{"compound": "CaPd2Si2", "space_group": "I4/mmm, no. 139", "method": "PBEsol", "volume [Å³/atom]": 17.1}
{"compound": "HfZr2CN2", "space_group": "Immm, no. 71", "method": "PBE", "density of electronic states g(E) within roughly 0.2 eV on either side of the Fermi level [states/eV per atom]": 0.272}
{"compound": "MoGeSi", "space_group": "I4mm", "system": "neutral Ge vacancy, 27-atom cell", "method": "optB88-vdW", "density of electronic states g(E) within roughly 0.4 eV on either side of the Fermi level [states/eV per atom]": 0.407}
{"compound": "yttrium niobate (YNbO4)", "space_group": "P2_1, no. 4", "method": "PBEsol", "orientationally averaged effective hole mass (harmonic average) [m_0]": 1.723}
{"compound": "Sc2Ti2O7", "space_group": "C2/m, no. 12", "method": "PBE", "theoretical band gap [eV]": 3.72}
{"compound": "NbW3Se8", "space_group": "Pmm2, no. 25", "method": "PBE+D3(BJ)", "volume [Å³/atom]": 20.1}
{"compound": "2H-vanadium ditelluride", "space_group": "P6_3/mmc, no. 194", "system": "2D form, 4 ML", "method": "LDA", "vacuum work function [eV]": 5.29, "measured": "VTe2 (P-3m1): work function 4.7 eV (film, 1 layer, (001) face, 300 K, synchrotron photoemission)"}
{"compound": "SnSSe", "space_group": "P3m1", "method": "PBE+D3(BJ)", "a-axis lattice constant [angstrom]": 3.750, "lattice parameter c [angstrom]": 23.73}
{"compound": "NaLi7F8", "space_group": "Fm-3m, no. 225", "method": "PBE", "remark": "doubtful: it includes the strain energy of another functional's geometry", "formation energy referenced to the Fm-3m phases of LiF and NaF [meV/atom]": 31.49}
{"compound": "WTiC2", "space_group": "P-6m2", "method": "r2SCAN+SOC", "density of electronic states g(E) within roughly 0.4 eV on either side of the Fermi level [states/eV per atom]": 0.370}
{"compound": "RbLi2H3", "space_group": "P-3m1, no. 164", "system": "substitutional magnesium on the lithium site, 1 in every 8 substituted", "method": "SCAN", "remark": "doubtful: it includes the strain energy of another functional's geometry", "energy of substitution [eV]": 1.09}
{"compound": "Sr4Hf2ZrTiO12", "space_group": "P4/m", "method": "HSE06", "theoretical band gap [eV]": 4.31}
{"compound": "chalcopyrite NaPN2", "space_group": "I-42d", "system": "Sb substituting for P, 1 in 8", "method": "PBEsol", "energy of substitution [eV]": 4.18}
{"compound": "BaSrF4", "space_group": "P4/nmm", "system": "(100) surface, 8.4 Å film", "method": "PBE", "remark": "doubtful: it includes the strain energy of another functional's geometry", "surface energy [J m⁻²]": 0.44}
{"compound": "Ag2In3(0001) surface", "space_group": "P-3m1, no. 164", "system": "11.7 Å thick", "method": "MACE-MPA-0 (machine-learned potential)", "surface energy [J m⁻²]": 0.45}
{"compound": "Ge2STe", "space_group": "Cm, no. 8", "method": "LDA", "volume [Å³/atom]": 22.5}
{"compound": "MgCdZn2S4(010) surface", "space_group": "Cm, no. 8", "system": "3.9 Å thick", "method": "LDA", "EA [eV]": 3.60}
{"compound": "V2MoO8", "space_group": "Cm, no. 8", "system": "2D form, 2 ML", "method": "rVV10", "average nearest-neighbour interatomic distance [angstrom]": 1.733, "thickness d from the bottommost to the topmost atom [angstrom]": 8.643, "mean interlayer spacing ⟨d⟩ [angstrom]": 4.394}
{"compound": "GeSi2O6", "space_group": "C2, no. 5", "system": "substitutional aluminum on the silicon site, 25% Al doping", "method": "r2SCAN", "total spin magnetic moment of the cell [μB]": 1, "highest spin moment of any atom [μB]": 0.238}
{"compound": "InGaSe2", "space_group": "P3m1, no. 156", "system": "2D form, 2 ML", "method": "r2SCAN+D3(BJ)", "EA [eV]": 4.50}
{"compound": "β-MoGe2", "space_group": "I4/mmm", "system": "(101) surface, 9.3 Å film", "method": "r2SCAN", "vacuum work function [eV]": 4.91}
{"compound": "Na2Sr2CS", "space_group": "P-6, no. 174", "method": "PBE", "theoretical HOMO-LUMO energy gap ΔEHL [eV]": 0.020}
{"compound": "G-phase Ti6Ni16Ge7", "system": "substitutional hafnium on the titanium site, 1 in every 6 substituted", "method": "AM05", "remark": "doubtful: it includes the strain energy of another functional's geometry", "energy of substitution [eV]": -0.49}
{"compound": "HfZrCN", "space_group": "R3m", "system": "neutral Hf vacancy, 28-atom cell, from the pure elements", "method": "LDA", "remark": "doubtful: it includes the strain energy of another functional's geometry", "formation enthalpy [eV]": 6.53}